WMoS4 [P-6m2], neutral S interstitial, 24-atom cell
functional: rev-vdW-DF2
max. displacement of host atoms: 1.010 Å

CdCl2 (cadmium dichloride) [P-4m2, tetragonal], two-dimensional (2D) nanosheet, 2-layer slab
functional: HSE06@PBE
calculated band-gap energy: 4.7 eV
observed: bulk CdCl2 (phase not stated): band gap = 6.7 eV (35 K, approximate, onset of interband transition above exciton peak, reflectance)

Cd2HgZn3Se3Te3 [P31m, trigonal]
functional: Stillinger-Weber (force field)
shear modulus (VRH average): 22.61 GPa
E_Hill: 59.73 GPa
highest phonon frequency at q = 0 for the cell used in the calculation: 302.9 cm⁻¹
mixing energy relative to HgZnSeTe and CdZnSeTe in the P3m1 structure: 0.151 meV/atom
νH: 0.321
speed of sound (longitudinal, polycrystalline): 3.725 km s⁻¹

WMo3N4 [P-3m1, trigonal], O substitutional on N (next to 6 Mo), 25% O doping
functional: DFT (PBE)
D(E) averaged from about 0.4 eV below to about 0.4 eV above EF: 0.535 states/eV per atom

RuNiAl2 (110) surface [P4/mmm, tetragonal], d_slab = 12.6 Å
functional: DFT (PBEsol)
work function φ: 4.9 eV

α-PtO2 [P-3m1], sheet, 2 layers
functional: PBE+D3(BJ)
VBM depth below vacuum: 6.9 eV

Ge3Si2C (100) surface [Imm2, orthorhombic], d_slab = 7.2 Å
functional: DFT (PBEsol)
calculated band-gap energy: 0.0 eV

Y2TaNbO8 [C2, monoclinic], F substitutional on O (site 4 of 4), substituted fraction x = 1/16
functional: rVV10
net spin magnetization integrated over the cell: 1 Bohr magnetons
maximum spin magnetic moment on a single atom: 0.559 Bohr magnetons

defect chalcopyrite zinc gallium sulfide, N substitutional on S, substituted fraction x = 1/20
functional: r2SCAN meta-GGA
lattice parameter a: 5.280 Å
c-axis lattice parameter: 10.34 Å
avg. dopant–NN distance (3 neighbors): 1.960 Å
relative change in volume per atom: -1.748 %

epsilon-FeSi [P213], (001) surface, 6.6 Å film
functional: DFT (PBE)
remark: doubtful: it includes the strain energy of another functional's geometry
E_surf: 2.4 J/m^2

ZnSiAs2 (zinc silicon diarsenide) [R3m, rhombohedral], Ag substitutional on Zn, substituted fraction x = 1/7
functional: DFT (PBE)
D(E) averaged from about 0.4 eV below to about 0.4 eV above EF: 0.230 states/eV per atom

W2MoGe2Si4 [Imm2], Bi substituting for Si (next to 4 Ge, 1 Mo, 1 Si and 4 W), 1 in 12
functional: DFT (PBE)
D(E) averaged from about 0.4 eV below to about 0.4 eV above EF: 0.218 states/eV per atom

Ga5PAs4 [R3m], (11-20) surface, 4.0 Å film
functional: DFT (PBE)
calculated minimum direct band gap: 1.798 eV
observed: GaP0.2As0.8 (alloy, F-43m): band gap = 1.67 eV (polycrystal, 1e+17 carriers per cm³, 300 K, direct, electroreflectance)

AlInGa2S6 [R3, rhombohedral]
functional: rSCAN
hole conductivity effective mass (directional harmonic mean): 0.642 m_0

TaRuNiAl [P4mm]
functional: DFT (PBE)
lattice parameter a: 3.043 Å
c-axis lattice parameter: 6.152 Å
ρ: 10.72 g/cm3
average nearest-neighbor distance: 2.607 Å
minimum interatomic distance: 2.551 Å

tetragonal perovskite strontium hafnium oxide
functional: HSE06 hybrid DFT
calculated maximum bandgap in the neighbourhood of the Fermi energy: 5.693 eV
calculated energy gap between occupied and unoccupied states: 5.693 eV
observed: SrHfO3 (cubic perovskite, Pm-3m): band gap = 6.1 eV

ZnCdO2 (110) surface [P4/mmm, tetragonal], d_slab = 4.6 Å
functional: DFT (PBE)
remark: doubtful
D(E) averaged from about 0.2 eV below to about 0.2 eV above EF: 0.052 states/eV per atom

Te6O11Br2 [Cmcm]
functional: PBE+D3(BJ)
lattice parameter a: 11.75 Å
unit-cell parameter b: 6.913 Å
c-axis lattice parameter: 15.61 Å
observed: a = 11.816, b = 6.88, c = 15.823 Å (diffraction, on the paper's own axes)

AlBSbAs [Pm, monoclinic]
functional: r2SCAN meta-GGA
mean interatomic distance between boron and its 4 nearest neighbouring atoms: 2.272 Å
mean interatomic distance between aluminum and its 4 nearest neighbouring atoms: 2.513 Å

rock-salt SrTe [Fm-3m], Zn substituting for Sr, 1 in 16
functional: AM05
remark: doubtful: it includes the strain energy of another functional's geometry
substitution energy E_sub: 3.8 eV

Sb4Se3Te3 (010) surface [C2/m, monoclinic], d_slab = 8.3 Å
functional: rSCAN
CBM depth below vacuum: 4.1 eV

InN (indium mononitride), (11-20) surface, d_slab = 9.0 Å
functional: DFT (PBE)
calculated minimum direct band gap: 0.428 eV
observed: bulk InN (wurtzite, P63mc): band gap = 0.7 eV (298 K, approximate)

HfW2TiO8 [Cmmm, orthorhombic]
functional: r2SCAN meta-GGA
D(E) averaged from about 0.4 eV below to about 0.4 eV above EF: 0.377 states/eV per atom

VNbO4 (100) surface [P-421m, tetragonal], d_slab = 9.4 Å
functional: DFT (PBEsol)
average nearest-neighbor distance: 1.897 Å
film thickness t from the outermost nuclear positions: 9.093 Å
minimum interatomic distance: 1.829 Å